First-principles data

1. cubic perovskite ZrBaO3, uniaxially strained by +2.25% along [001]: mBJ calculated energy band gap 4.04 eV [measured: unstrained ZrBaO3 (cubic perovskite, Pm-3m): band gap = 4.74 eV (UV-visible transmittance)]
2. SnZrBa2O6 (P4/mmm): RPBE calculated energy band gap 2.53 eV [measured: BaZr0.5Sn0.5O3 (alloy, Pm-3m): band gap = 4.2 eV (UV-vis diffuse reflectance at room temperature)]
3. SbCl3, two-dimensional structure: DFT (LDA) calculated energy band gap 2.72 eV
4. AlBN2 (P3m1), P = 4 GPa: GW (G0W0@PBE) calculated energy band gap 5.59 eV
5. ZnMnTe2 (R-3m): hybrid DFT (HSE06) calculated energy band gap 0.00 eV [measured: ZnMnTe2 (alloy, F-43m): optical gap = 2.0 eV (UV-vis-NIR absorption edge)]
6. Ni5Pd (P-6m2): revPBE calculated energy band gap 0.00 eV
7. LaScO3 (P3m1): hybrid DFT (HSE06) calculated energy band gap 5.13 eV [measured: LaScO3 (Pnma): band gap = 6.0 eV (onset of optical conductivity)]
8. NiF2 (P42/mnm), on the lattice of VF2: PBE+U calculated energy band gap 4.56 eV [measured: unstrained NiF2 (P42/mnm): band gap = 9.0 eV]
9. ZrHf3Se8 (P2/m), +1.5% equibiaxial strain in (100): HSE06@PBE calculated energy band gap 1.00 eV
10. trigonal Ge2Sb2Te5, uniaxially strained by -2% along [11-20]: HSE06@PBE calculated energy band gap 0.34 eV [measured: unstrained Ge2Sb2Te5 (hexagonal, P-3m1): optical gap = 0.5 eV]
11. Nb2CdSr3O9 (P-3m1): HSE06@PBE calculated energy band gap 4.80 eV
12. NaMoCs2F6 (Fm-3m): DFT-PBE calculated energy band gap 2.13 eV
13. Ga4TeSe3 (P3m1), +0.5% equibiaxial strain in (0001): GW (G0W0@PBE) calculated energy band gap 1.04 eV
14. Mg4SSeTe2 (P-42m): GW (G0W0@PBE) calculated energy band gap 2.98 eV
15. Al2YLaO6 (I-42m): SCAN calculated energy band gap 4.20 eV
16. WSSe (P-6m2): HSE06@PBE calculated energy band gap 0.81 eV [measured: WSSe (P3m1): optical gap = 1.89 eV (film, 1 layer, 4 K, reflectance contrast and photoluminescence)]
17. W2SSe3 (P2/m), +2% biaxial strain in the (001) plane, other dimensions held: optB88-vdW calculated energy band gap 0.81 eV
18. orthorhombic Ba2SiO4 (Pnma): HSE06@PBE calculated energy band gap 6.60 eV
19. Ga4ZnHgS8 (C2): HSE06@PBE calculated energy band gap 2.58 eV
20. B1 ZnO, (001) biaxial strain, ε∥ = +4.5%, ε⊥ = 0: DFT (LDA) calculated energy band gap 0.76 eV [measured: unstrained ZnO (hexagonal): band gap = 3.2 eV (300 K, direct)]
21. PbZrBa2O6 (P4/mmm), +3% strain along [001], no Poisson relaxation: PW91 calculated energy band gap 0.00 eV
22. MoZrN2 (P-3m1), -1.5% equibiaxial strain in (0001): DFT-PBEsol calculated energy band gap 0.00 eV
23. Pb6S3SeTe2 (C2/m): hybrid DFT (HSE06) calculated energy band gap 0.98 eV
24. zinc blende SiGe, P = 1 GPa: DFT-PBEsol calculated energy band gap 0.45 eV [measured: Si0.5Ge0.5 (alloy, amorphous): optical gap = 1.45 eV (film, hydrogenated a-Si,Ge:H, about 50 at.% Ge, glow discharge, Tauc plot)]
25. CdSiF6 (P4/mmm): rev-vdW-DF2 calculated energy band gap 0.00 eV
26. TiZrSr2O6 (Fm-3m), uniaxially strained by +2% along [111]: DFT-PBE calculated energy band gap 2.44 eV
27. NiBr2 (P-3m1): HSE03 calculated energy band gap 2.95 eV [measured: NiBr2 (R-3m): band gap = 3.5 eV (single crystal, 100 K, photoconductivity)]
28. Bi5Zn (P-62m), P = 6 GPa: optB88-vdW calculated energy band gap 0.00 eV
29. InNbO2Te2 (P21), -2% uniaxial strain along [001]: HSE06@PBE calculated energy band gap 1.04 eV
30. Zr3Cl4F2, two-dimensional structure, uniaxial strain of +1.5% in the sheet plane, transverse to the shortest primitive vector, no Poisson relaxation: HSE06@PBE calculated energy band gap 1.70 eV
31. calcite-type GaBO3 (R-3c), -1.2% biaxial strain in the (0001) plane: HSE06@PBE calculated energy band gap 6.25 eV
32. MoWO6 (Pm), +1.5% equibiaxial strain in (001): revPBE calculated energy band gap 1.56 eV